We ran DFT (PBEsol) on Sb substituting for S (Sb(S)) (next to 1 Mg and 3 Zn) in Mg₂Zn₂S₃Se (P3m1) (+1.6% biaxial strain in the (0001) plane (indexed on the ordered cell), 16.7% Sb doping) and found that its calculated E_LUMO − E_HOMO is 0.000 eV.
We ran DFT-LDA on the (001) surface of diamond-cubic Ge (Fd-3m) (5.7 Å film, hydrogen-capped) and found that its surface energy referenced to the bulk and molecular H₂ is 0.261 J m-2.
When Ca substituting for Y (Ca(Y)) in lanthanum yttrium oxide (P3m1) (Ca doping level: 16.7%) is calculated with DFT (PBEsol), the a-axis lattice constant is 3.793 Å, the lattice parameter c is 5.904 Å, the average nearest-neighbor distance at the 4-coordinate dopant site is 2.292 Å and the volume change per atom is 0.583 %.
We ran MACE-MPA-0 (machine-learned potential) on Zn₄Si₃GeN₈ (P1) and found that its vt (polycrystal) is 4.574 km s⁻¹ and its θD from elastic constants is 682.1 K.
When Zr₃Ru₃VSi₂ (P6̄2m) is calculated with DFT (PBE), the atomic volume is 16 Å³/atom.
We ran DFT (PBEsol) on Zn₃Si₂GeN₆ (C2/m) and found that its directionally averaged hole effective mass (harmonic mean) is 0.735 m0, its isotropic shear modulus μ (Hill approximation) is 116.2 GPa, its Hill Young's modulus EH is 299.8 GPa, its Γ-point frequency of the computational cell's topmost phonon branch is 691.5 cm⁻¹, its excess enthalpy over a mechanical mixture of R3̄m ZnSiN₂ and R3̄m ZnGeN₂ is 10.84 meV/atom and its Hill-averaged Poisson ratio is 0.289.
When a neutral Si-on-Au antisite (Si(Au)) in SrAuSi₃ (I4mm) (25-atom supercell, elemental reference states) is calculated with DFT (PBEsol) (remark: doubtful: it includes the strain energy of another functional's geometry), the E_form is 1.5 eV.
We ran DFT (PBE) on Sn substituting for Al (Sn(Al)) (site 1 of 4) in Ta₃Al₅ (Pmmm) (Sn doping level: 20%) and found that its density of states within about 0.4 eV of the Fermi energy is 0.581 states/eV per atom.
When the (1 1 0) CoNiSnSi surface (P4mm) (6.8-Å-thick slab) is calculated with DFT-LDA, the workfunction is 4.7 eV.
When S substituting for Se (6-fold site) in Sb4Se3Te3 (P-1) (1 in 9) is calculated with PET-OMAD-S+D3(BJ) (machine-learned potential), the energy of substitution is -0.1 eV.
We ran DFT (PBEsol) on V substituting for Hf in Hf2GeSiTe2 (P-4m2) (1 in 8) and found that its density of states within about 0.4 eV of the Fermi energy is 0.292 states/eV per atom.
When HfWV2O8 (Pmmm) is calculated with DFT (PBE), the density of states within about 0.4 eV of the Fermi energy is 0.483 states/eV per atom, the spin polarization P close to the Fermi level is 81.12 % and the maximum site-projected spin moment is 1.362 μB.
We ran rigid-ion Morse (force field) on Ba4TiSn3O12 (Im-3m) and found that its θD from elastic constants is 501.7 K.
When the (1 0 0) zirconia surface (P4₂/nmc) (9.0-Å-thick slab) is calculated with DFT (PBEsol), the calculated minimum direct energy gap is 3.068 eV. As measured, ZrO2 (tetragonal, P42/nmc) has a smallest direct gap of 5.87 eV (film, nanostructure, 5 nm layers in Al2O3 nanolaminate, Al2O3 absorption subtracted, optical transmission and reflection).
We ran DFT-LDA on Cd substituting for Au in YAuSn (P63mc) (8.33% Cd) and found that its density of states within about 0.4 eV of the Fermi energy is 0.272 states/eV per atom.
We ran PET-OMAD-S (machine-learned potential) on Ti₃CN₂ (Immm) and found that its atomic volume is 9 Å³/atom.
We ran PET-MAD-S 1.6 (machine-learned potential) on a neutral H interstitial in Al7Mo (Pm-3) (32-atom cell, from the pure elements) and found that its E_form is 0.2 eV.
We ran PBE+D3(BJ) on RbKH₂ (R3̄m) (remark: doubtful: it includes the strain energy of another functional's geometry) and found that its ΔHf is -0.2 eV/atom.
When a neutral Ru-on-Al antisite (Ru(Al)) in TiNbRu₄Al₂ (R3̄m) (32 atoms/cell) is calculated with rev-vdW-DF2, the density of states within about 0.4 eV of the Fermi energy is 0.414 states/eV per atom.
We ran DFT (PBEsol) on the (0 1 0) ScCu₂InO₄ surface (C2/m) (4.9-Å-thick slab) and found that its electron affinity χ is 3.7 eV.
When a slab cut parallel to the (112̄0) plane of Ga₂PSb (ca. 8 Å thick, outermost antimony exchanged for bismuth) is calculated with DFT (PBE), the calculated electronic band gap is 1.0 eV.
When the (0 0 1) δ-hafnium nitride surface (9.1-Å-thick slab) is calculated with revPBE, the calculated electronic band gap is 0.0 eV. Experimentally, bulk HfN (Fm-3m) has a band gap of 0 eV (a metal, no gap).
We ran PET-OMat-S (machine-learned potential) on In₂AlN₃ (Cm) and found that its ΔHf is -0.4 eV/atom.
We ran LDA (VWN) on AlGa₃P₄ (P4̄3m) and found that its calculated electronic band gap is 1.5 eV.
When a neutral vacant S site (Va(S)) in a sheet of Al₂SeS (36 atoms/cell) is calculated with revPBE+D3(BJ) (remark: doubtful), the valence band maximum below the vacuum level is 5.6 eV.
We ran DFT (PBEsol) on CsFe2As2 (I4/mmm) and found that its atomic volume is 21 Å³/atom.
We ran DFT (PBE) on the (11-20) surface of CuPt-ordered In2AsSb (R3m) (6.7 Å film) and found that its valence band maximum below the vacuum level is 4.6 eV.
We ran DFT-LDA on a 2D sheet of indium monoselenide (R3m) (3-layer stack) and found that its electron affinity χ is 4.9 eV. Measurements on InSe (layered, R3m) find an electron affinity of 4.45 eV (few layers).
When the (110) surface of rock-salt SrTe (Fm-3m) (11.9 Å film) is calculated with DFT (PBE), the valence band maximum below the vacuum level is 4.1 eV.
When the (1 0 0) rutile-type silica surface (12.7-Å-thick slab) is calculated with SevenNet-0 (machine-learned potential), the surface energy is 1.0 J m-2. In experiments on SiO2 (phase not stated), the mean surface energy is 0.307 J/m² (silica).
When a neutral In-on-Sb antisite (In(Sb)) in In₄P₂AsSb (Amm2) (32-atom supercell, elemental reference states) is calculated with r²SCAN+D4 (remark: doubtful: it includes the strain energy of another functional's geometry), the E_form is 1.5 eV.
When the (100) surface of FeB-type TiSi (Pnma) (9.8 Å film) is calculated with r2SCAN meta-GGA (remark: doubtful: it includes the strain energy of another functional's geometry), the surface energy is 2.4 J m-2.